Computed values

Compound & Space group & Case & measured & Functional & Remark & Result \\
\hline
cubic Cu$_2$LaMg & Fm-3m & under biaxial strain of +3.6% in the (111) plane & - & r2SCAN+SOC & - & density of states within about 0.2 eV of the Fermi energy 0.708 states/eV per atom; average band velocity magnitude at E$_F$ 4.228 10⁵ m/s; direction-averaged in-plane stress σ$_{ip}$ (positive for tension) 2.647 GPa \\
rhombohedral Al$_2$AsP & R3m & - & - & TM & - & hole effective mass (harmonic mean over directions) 0.313 m₀ \\
FeCr2S4 & C2/m & at 6 GPa & - & r2SCAN & - & theoretical band gap E$_g$ 0.00 eV \\
CaAl2S4 & P-42m & - & - & LDA & - & conduction-band effective mass 0.32 m₀ \\
hexagonal BaSi$_2$ & P6$_3$/mmc & - & BaSi2 (P-3m1): volume = 25.20 Å³/atom (diffraction) & r2SCAN & - & volume 25.3 Å3/atom \\
monoclinic CoCu$_2$Mg$_2$Zn & C2/m & - & - & WC & doubtful: it includes the strain energy of another functional's geometry & alloy formation enthalpy from the R-3m parent compounds Mg$_2$CoZn$_3$ and Mg$_2$CoCu$_3$ -29.62 meV per atom \\
monoclinic As$_2$B$_2$In$_2$PSb & Pm & - & - & r2SCAN & - & volumetric mass density 5.523 g/cm3; β (conventional cell) 90.06 deg \\
tetragonal La$_2$MgY & I-4m2 & - & - & r2SCAN & - & theoretical band gap E$_g$ 0.00 eV \\
rhombohedral GeO$_3$Sn & R-3 & cell parameters taken from CdSnO$_3$ & - & r2SCAN & - & mean nearest-neighbour distance 2.028 Å; mean bond length between the Ge site and its 6 nearest neighbours 2.437 Å \\
cubic F$_6$SnZn & Fm-3m & - & F6SnZn (R-3): volume = 13.55 Å³/atom (diffraction) & MS1 & - & volume 16.1 Å3/atom \\
trigonal HfSe$_9$Sn$_4$Te & P3m1 & cell parameters taken from HfPt$_4$Se$_9$Te & - & optB88-vdW & - & density of states within about 0.4 eV of the Fermi energy 0.176 states/eV per atom \\
rhombohedral O$_6$SeTe & R-3 & -1.2% axial strain in the [0001] direction & - & r2SCAN & without LO-TO splitting & maximum zone-center phonon frequency (no LO-TO splitting) 803 1/cm \\
hexagonal Pt$_3$Rh & P-6m2 & - & - & r2SCAN & - & in-plane ρ$_0$ × λ (⊥ c) 4.453 10⁻¹⁶ Ω m²; ρλ along the c-axis 6.836 10⁻¹⁶ Ω m² \\
CB4Cl6O & R3m & - & - & PET-OMat-S+D3(BJ) (machine-learned potential) & without LO-TO splitting & maximum zone-center phonon frequency (no LO-TO splitting) 2135 1/cm \\
3R-NbSe$_2$ & - & - & - & optB88-vdW & without LO-TO splitting & maximum zone-center phonon frequency (no LO-TO splitting) 268 1/cm \\
rhombohedral Mg$_3$Rh$_4$Ti & R-3m & - & - & r2SCAN & - & resistivity ρ at 300 K 6.6 μΩ·cm \\
monoclinic AlAsIn$_3$Sb$_3$ & Pm & - & - & r2SCAN+D3(BJ)-ATM & - & volume 31.6 Å3/atom \\
HfSH2 & R3m & - & - & r2SCAN & - & ΔE$_f$ -1.01 eV atom⁻¹ \\
tetragonal Mg$_2$SeTe$_3$Zn$_2$ & P-4m2 & - & - & HSE06 & without LO-TO splitting & maximum zone-center phonon frequency (no LO-TO splitting) 310 1/cm \\
rhombohedral Mg$_4$S$_4$SnTe & R3m & - & - & PBEsol & - & single-crystal elastic constant C13 43.79 GPa; single-crystal elastic constant C33 121.4 GPa; single-crystal elastic constant C44 44.13 GPa; Poisson's ratio (Voigt–Reuss–Hill average) 0.256; longitudinal sound velocity v$_l$ (polycrystalline) 5.538 km/s; transverse wave speed c$_T$ in a polycrystalline solid 3.171 km/s \\
tetragonal Ag$_3$InZr$_4$ & P4/mmm & - & - & HSE06 & without LO-TO splitting & maximum zone-center phonon frequency (no LO-TO splitting) 209 1/cm \\
trigonal CdSe$_2$Zn & P3m1 & - & CdSe2Zn (alloy, F-43m): band gap = 2.1 eV (experimental value quoted from Adachi's 2009 compilation) & r2SCAN & - & theoretical lowest direct bandgap 1.194 eV \\
tetragonal K$_3$O$_2$Rb & P-4m2 & - & - & PET-OMAD-S (machine-learned potential) & - & Hill shear modulus 9.81 GPa; VRH Young's modulus 26.63 GPa; single-crystal elastic constant C11 44.50 GPa; single-crystal elastic constant C12 34.60 GPa; single-crystal elastic constant C13 14.49 GPa; single-crystal elastic constant C33 63.65 GPa \\
AlGa3P3As & Pm & - & - & MN12-SX & - & theoretical lowest direct bandgap 2.015 eV \\
orthorhombic In$_3$Nb & Fmmm & - & - & r2SCAN & - & volumetric mass density 8.740 g/cm3; mean nearest-neighbour distance 2.955 Å; average distance between Nb and its 12 nearest neighbours 3.096 Å \\
hexagonal C$_2$V$_3$Zn & P6$_3$/mmc & - & - & PET-MAD-S 1.6 (machine-learned potential) & - & single-crystal elastic constant C44 114.0 GPa; Poisson's ratio (Voigt–Reuss–Hill average) 0.190; longitudinal sound velocity v$_l$ (polycrystalline) 7.352 km/s; transverse wave speed c$_T$ in a polycrystalline solid 4.548 km/s; Debye temperature from elastic constants 674.9 K \\
monoclinic CdPd$_6$Pt$_3$Tl$_2$ & C2/m & - & - & rVV10 & - & density of states within about 0.4 eV of the Fermi energy 0.824 states/eV per atom \\
trigonal O$_6$PbPtW & P312 & - & - & PET-OMAD-S (machine-learned potential) & - & volume 14.0 Å3/atom \\
orthorhombic CoMn & Pmma & under biaxial strain of -0.5% in the (001) plane & - & r2SCAN & - & volume 10.0 Å3/atom \\
monoclinic Au$_2$InSb & Pm & - & - & MACE-MPA-0 (machine-learned potential) & - & frequency of the lowest Γ-point optical mode (negative values denote imaginary frequencies) 31.72 1/cm \\
orthorhombic AsPSnZn & I2$_1$2$_1$2$_1$ & - & - & HSE06 & - & largest normal-mode wavenumber at the simulation cell's Brillouin-zone center 334.9 1/cm \\
orthorhombic Ge$_6$TaV$_2$ & C222 & - & - & vdW-DF3-opt1 & - & ΔE$_f$ -0.21 eV atom⁻¹ \\